Within PET-OMat-S+D3(BJ) (machine-learned potential), emplectite CuBiS<sub>2</sub> (uniaxial [001] strain of -1.6%) is found to have an average volume per atom of 21.2 Å³ per atom. In the lab, unstrained CuBiS2 (Pnma) shows a volume of 21.81 Å³/atom (diffraction). cubic MoSi in P2<sub>1</sub>3, cubic was studied in MGGAC, where its theoretical energy band gap equals 0.00 eV. Within PET-OMat-S (machine-learned potential), Al₂ScInSb₄ in I4̄ (keeping the InGaAl₂Sb₄ lattice) (remark: without LO-TO splitting) is found to have a highest Γ-point phonon frequency of 311 1/cm. Within HSE06, orthorhombic OsIr<sub>3</sub> in Cmmm, orthorhombic is found to have an average volume per atom of 13.9 Å³ per atom.